{"compound": "GaAl2PAs2", "space_group": "I-4m2", "method": "DFT (PBEsol)", "elastic stiffness c13 [GPa]": 56.56, "elastic stiffness c33 [GPa]": 113.4, "elastic stiffness c44 [GPa]": 54.89, "Poisson's ratio (Hill)": 0.264, "Vickers hardness HV from an empirical formula [GPa]": 6.449, "isotropic aggregate VP [km s⁻¹]": 5.892}
{"compound": "Zr6PtSb2", "space_group": "P-62m", "system": "(11-20) in-plane biaxial strain of +1.2%", "method": "SevenNet-l3i5 (machine-learned potential)", "lowest optical-branch frequency at the BZ center (negative for an imaginary mode) [cm⁻¹]": 60.36}
{"compound": "VCoSi", "space_group": "P-62m", "method": "r2SCAN+SOC", "mean density of states in a window of roughly ±0.2 eV centred on EF [states/eV per atom]": 0.773, "maximum site-projected spin moment [μB]": 0.856, "highest atom-resolved orbital moment mL in absolute value [μB]": 0.017}
{"compound": "Cd2GeTe4", "space_group": "I-4", "method": "HSEsol", "lowest optical-branch frequency at the BZ center (negative for an imaginary mode) [cm⁻¹]": 45.25}
{"compound": "CdZn2SeTe2", "space_group": "P2", "method": "DFT (r2SCAN)", "unit cell dimension a [Å]": 4.157, "b lattice parameter [Å]": 9.755, "lattice parameter c [Å]": 4.313, "calculated density [g/cm³]": 6.193, "avg. NN distance rNN [Å]": 2.629, "mean nearest-neighbour (NN) distance of cadmium for a coordination number of 4 [Å]": 2.779}
{"compound": "HfZr2TiN4", "space_group": "P-6m2", "method": "PET-MAD-S 1.6 (machine-learned potential)", "volume [Å3/atom]": 11.3}
{"compound": "AlB3N4", "space_group": "P-4m2", "system": "+3.6% (001) biaxial strain, out-of-plane dimension fixed", "method": "hybrid DFT (HSE06)", "calculated Eg [eV]": 4.60}
{"compound": "B2 PdAl", "method": "AM05", "calculated Eg [eV]": 0.00}
{"compound": "Au2AgAl", "space_group": "R-3m", "method": "BLYP", "mean density of states in a window of roughly ±0.2 eV centred on EF [states/eV per atom]": 0.224, "mean carrier speed at the Fermi energy [10⁵ m/s]": 9.308, "ħω_p (directional average) [eV]": 6.426, "ħω_p,ab [eV]": 6.347, "Drude plasma frequency for light polarized along c [eV]": 6.582, "(ρλ)_avg over directions [10⁻¹⁶ Ω m²]": 13.35}
{"compound": "CsSbO2", "space_group": "C2/c", "system": "in the RbSbO2 lattice", "method": "DFT (r2SCAN)", "calculated min. direct gap [eV]": 2.715}
{"compound": "In3AlNAs3", "space_group": "Cm", "method": "PET-OMat-S (machine-learned potential)", "volume [Å3/atom]": 24.1}
{"compound": "NaH2N", "space_group": "P-421m", "system": "(001) in-plane biaxial strain of -0.5%", "method": "PBEsol+D3(BJ)", "remark": "without LO-TO splitting", "maximum zone-center phonon frequency (no LO-TO splitting) [cm⁻¹]": 3199, "measured": "unstrained NaH2N (Fddd): highest zone-centre phonon = 3261 cm⁻¹ (powder, 295 K, Raman spectroscopy)"}
{"compound": "Nb2VCuAu", "space_group": "I4mm", "method": "hybrid DFT (HSE06)", "calculated Eg [eV]": 0.00}
{"compound": "Ti2Hf5C7", "space_group": "R3m", "method": "DFT (PBEsol)", "incompressibility [GPa]": 162}
{"compound": "Pd5Ag3", "space_group": "Cmmm", "system": "+0.8% uniaxial deformation along [010]", "method": "HISS", "volume [Å3/atom]": 15.9}
{"compound": "CdP2O6", "space_group": "P-31m", "method": "DSH", "calculated min. direct gap [eV]": 8.513}